Simulation summary

Q: What does DFT-LDA give for the (001) surface of IrPd2NiGe2 (P-4m2) (19.3 Å film)?
A: The workfunction is 4.93 eV.

Task: estimate the DFT-LDA result for an ultrathin sheet of ZrPtS₂Se₂ (No. 6) (1 layer) (remark: doubtful).
Answer: electron affinity χ 5.08 eV

Task: estimate the DFT (PBE) result for YAgF₄ (No. 166).
Answer: electron band mass 0.62 m_e

Task: estimate the DFT-LDA result for CdMg₄ZnSe₆ (No. 156).
Answer: elastic stiffness constant C33 87.06 GPa, elastic stiffness constant C44 13.98 GPa, maximum zone-centre vibrational frequency of the computational cell 331.8 1/cm and mixing energy relative to CdZn₅Se₆ and CdMg₅Se₆ in the P3m1 structure 9.608 meV atom⁻¹

Task: estimate the r2SCAN+D3(BJ) result for substitutional Hg on the Ga site (Hg(Ga)) (site 2 of 4) in Ga₄TeSe₂S (No. 156) (1 in 16).
Answer: unit-cell edge length a 3.828 Å, cell parameter along the c axis 15.95 Å, doped-site bond distance d_avg, averaged over the 4 nearest neighbours 2.585 Å and relative change in volume per atom -0.145 %

Q: What does PBE0 give for a neutral Al vacancy in Al3GaN4 (Pm-3m) (32-atom cell) (remark: doubtful: the moment doesn't fit the electron count, so bands are partly filled on this k-mesh)?
A: The calculated largest energy gap near the Fermi level is 2.919 eV, the calculated energy gap between occupied and unoccupied states is 0.000 eV, the total spin magnetic moment of the cell is 1.247 μ_B and the maximum spin magnetic moment on a single atom is 0.099 μ_B.
Measurements on Al0.75Ga0.25N (alloy, wurtzite, P63mc) find a band gap of 5.25 eV (film, 300 K, deep-UV photoluminescence).

Task: estimate the DFT (PBE) result for Si6Sn5Ge (P31m) (remark: doubtful: it includes the strain energy of another functional's geometry).
Answer: ΔH_f 0.15 eV per atom

Task: estimate the PBE+D3(BJ) result for KRbSn₂O₃ (No. 166).
Answer: ΔH_f -1.50 eV per atom

Q: What does MACE-MPA-0 (machine-learned potential) give for LiMgZnMn₃O₈ (No. 160)?
A: The elastic stiffness constant C44 is 46.37 GPa, the maximum zone-centre vibrational frequency of the computational cell is 590.5 1/cm, the Poisson's ratio (Hill) is 0.356, the longitudinal wave speed c_L in a polycrystal is 6.855 km s⁻¹, the transverse sound velocity v_t of the polycrystalline aggregate is 3.239 km s⁻¹ and the θ_D from elastic constants is 493.9 K.

Task: estimate the r2SCAN meta-GGA result for a neutral interstitial F atom (Fᵢ) in A-lanthanum oxide (30-atom cell).
Answer: total spin magnetic moment of the cell 0.998 μ_B and maximum spin magnetic moment on a single atom 0.105 μ_B

Task: estimate the MEAM (force field) result for the (112̄0) face of MgAl₇ (No. 166) (7.2 Å film).
Answer: surface formation energy 0.81 J/m2

Q: What does DFT (PBEsol) give for MgIn₂HfO₆ (No. 164)?
A: The atomic volume is 12.6 Å³/atom.

Q: What does DFT-LDA give for the (110) face of TiHfCN (No. 123) (9.0 Å film) (remark: doubtful: it includes the strain energy of another functional's geometry)?
A: The surface formation energy is 1.80 J/m2.

Q: What does DFT (PBE) give for SrBaPbF₆ (No. 156) (remark: doubtful)?
A: The hole eff. mass (directional harmonic avg.) is 5.148 m_e.

Task: estimate the RPBE+D3 result for an ultrathin sheet of skippenite (Bi₂Se₂Te) (2 layers).
Answer: calculated lowest direct bandgap 0.762 eV
When bulk Bi2Se2Te (alloy, R-3m) is measured, the band gap is 0.25 eV (ARPES at 10-80 K).

Task: estimate the DFT (PBE) result for 1T-iridium ditelluride.
Answer: DOS near E_F (about ±0.2 eV) 0.590 states/eV per atom and average Fermi velocity 5.786 10⁵ m/s